First-principles data

SrZrTeO6 (space group P312), neutral O monovacancy (V_O), periodic cell with 27 atoms / DD-r2SCANH / theoretical largest gap near E_F 4.689 eV / theoretical E_LUMO − E_HOMO 4.689 eV
Rb5AgAs2 (space group R-3m), Sn substituting for As, 1 in 8 / HSE (remark: doubtful) / theoretical largest gap near E_F 0.508 eV / theoretical E_LUMO − E_HOMO 0.508 eV
Hf3N2O3 (space group Cmc2_1), neutral N monovacancy (V_N) (3-fold site), periodic cell with 32 atoms / r²SCAN / theoretical largest gap near E_F 1.512 eV / theoretical E_LUMO − E_HOMO 0.325 eV
stannite-type CuZn2InS4, substitutional Cd impurity at the Zn site (Cd_Zn), Cd doping level: 6.25% / DD-RSH-CAM (remark: doubtful: the k-mesh, or the interpolation on it, may be too coarse) / theoretical largest gap near E_F 2.673 eV / theoretical E_LUMO − E_HOMO 2.673 eV
Na2NiVF7 (space group Imma) / HISS (remark: not the ground state) / theoretical largest gap near E_F 5.061 eV / theoretical E_LUMO − E_HOMO 5.061 eV / maximum site-projected spin moment 1.815 Bohr magnetons
zinc metagermanate ilmenite, substitutional Pd impurity at the Zn site (Pd_Zn), substituted fraction x = 1/8 / HSE / theoretical largest gap near E_F 3.195 eV / theoretical E_LUMO − E_HOMO 3.195 eV / net spin magnetic moment per cell 2 Bohr magnetons / maximum site-projected spin moment 1.409 Bohr magnetons
2H delafossite silver aluminate, substitutional S impurity at the O site (S_O), S doping level: 6.25% / GGA-PBEsol / theoretical largest gap near E_F 1.501 eV / theoretical E_LUMO − E_HOMO 1.501 eV; vs observed: undoped AgAlO2 (Pna21): band gap 2.95 eV (powder)
thortveitite (scandium disilicate) (space group C2/m), substitutional Pb impurity at the Sc site (Pb_Sc), Pb doping level: 25% / r²SCAN / theoretical largest gap near E_F 3.006 eV / theoretical E_LUMO − E_HOMO 0.000 eV
GaAl3B2P6 (space group C2), neutral Al monovacancy (V_Al) (site 1 of 3), periodic cell with 36 atoms / r²SCAN / theoretical largest gap near E_F 0.381 eV / theoretical E_LUMO − E_HOMO 0.000 eV
Ga4Al3As7 (space group R3), neutral Al interstitial, 42-atom cell / HSE / theoretical largest gap near E_F 0.910 eV / theoretical E_LUMO − E_HOMO 0.000 eV
HgZn4SSe4 (space group R3m), substitutional P impurity at the Se site (P_Se) (site 1 of 4), substituted fraction x = 1/12 / r2SCAN+SOC / theoretical largest gap near E_F 0.802 eV / theoretical E_LUMO − E_HOMO 0.000 eV
LiBa2ReN4 (space group P21/m) / HSE / theoretical largest gap near E_F 2.883 eV / theoretical E_LUMO − E_HOMO 2.883 eV